First-principles data

* AcNa2S4Y [P2/m, No. 10], at 6 GPa: LDA+SOC computed smallest direct gap 2.019 eV
* GeO4Ti [Cmmm, No. 65]: DFT-PBEsol volume 9.9 Å³/atom
* L12 MnNi3 [Pm-3m, No. 221], +1.6% biaxial strain in the (001) plane: hybrid DFT (HSE06) magnetic moment 1.47 μB/atom [measured: unstrained MnNi3 (Cu3Au type, Pm-3m): saturation moment per atom = 1.1 μB (0 K, ordered state)]
* ordered Ga0.5Al0.5N [C2/m, No. 12]: DFT-PBEsol (remark: without LO-TO splitting) highest zone-center phonon 715 cm-1
* zinc blende BeO, at 4 GPa: Tersoff (force field) volume 7.3 Å³/atom [measured: BeO (P63mc) at ambient pressure: volume = 6.90 Å³/atom (diffraction)]
* AlCu2Si2 [P-3m1, No. 164]: OFR2 formation energy 0.12 eV/atom
* Ga3InP3Sb [Pm, No. 6], +4.5% shear strain between [010] and [100]: hybrid DFT (HSE06) computed smallest direct gap 0.493 eV, energy relative to the unstrained cell 6.477 meV/atom, shear stress 1.939 GPa
* OSn [Pmn21, No. 31], +2% biaxial strain in the (001) plane, other dimensions held: DFT (LDA) (remark: doubtful: it relaxed to a cell whose proportions differ from the given one's by over 8%; without LO-TO splitting) highest zone-center phonon 482 cm-1
* PbZn3S3Te [P3m1]: BEEF-vdW electron effective mass 0.83 m_e
* ordered AlAs0.5Sb0.5 [Pmn21, No. 31]: PET-MAD-S 1.6 (machine-learned potential) (remark: without LO-TO splitting) highest zone-center phonon 362 cm-1
* As3B2In [Imm2, No. 44]: DFT-PBEsol volume 17.5 Å³/atom
* ordered AlP0.5As0.5 [P21/m, No. 11]: DFT (r2SCAN) (remark: without LO-TO splitting) highest zone-center phonon 429 cm-1
* Cu4Si [I4/m, No. 87]: HISS volume 11.9 Å³/atom
* AsGa3PSb [Imm2, No. 44]: DFT-PBEsol (remark: without LO-TO splitting) highest zone-center phonon 332 cm-1
* O2Sc2Se [P-3m1, No. 164]: SevenNet-l3i5 (machine-learned potential) (remark: without LO-TO splitting) highest zone-center phonon 488 cm-1
* CaLaSe2 [R-3m, No. 166]: DFT (LDA) density of states within about 0.2 eV of the Fermi level 0.453 states/eV per atom, mean Fermi velocity 5.072 10⁵ m/s
* BaSr2Zn3O6 [C2], at 3 GPa: DFT (r2SCAN) (remark: without LO-TO splitting) highest zone-center phonon 672 cm-1
* NbP2Ti [P-3m1, No. 164], on the lattice of TiWP2: DFT (r2SCAN) resistivity times mean free path, ρλ (along c) 12.16 10⁻¹⁶ Ω m²
* K2HfTeO6 [Fm-3m], +2.4% uniaxial strain along [001]: hybrid DFT (HSE06) computed smallest direct gap 4.186 eV
* CGa2Re2Y [P4/mmm, No. 123]: DFT-PBEsol elastic constant C33 268.0 GPa, elastic constant C44 70.01 GPa, Poisson's ratio (Hill average) 0.286, longitudinal speed of sound in a polycrystal 5.393 km/s, transverse speed of sound in a polycrystal 2.954 km/s, elastic Debye temperature 393.8 K
* BaCuGe2 [R-3m]: DFT-PBEsol formation energy -0.39 eV/atom
* CdIn4P4Se [R3m, No. 160]: DFT-PBEsol hole mass (harmonic mean over directions) 0.118 m_e, shear modulus (Hill average) 28.13 GPa, Young's modulus (Hill average) 73.53 GPa, elastic constant C11 107.8 GPa, elastic constant C12 43.92 GPa
* WMo [Cmmm], on the lattice of TaMo: DFT (r2SCAN) mean distance to the nearest neighbour 2.747 Å, mean distance from the W site to its 8 nearest neighbours 2.792 Å
* SSn7Te6 [R-3m, No. 166]: PET-OMAD-S (machine-learned potential) bulk modulus 45 GPa